How well do first-principles methods describe CaIr2P2 (P3221)?

Volume: lab: 17.74 Å³/atom (diffraction) | calculated: r²SCAN 17.83 Å³/atom; r2SCANh 17.67 Å³/atom; r2SCAN+rVV10 17.68 Å³/atom; GGA-PBE 18.16 Å³/atom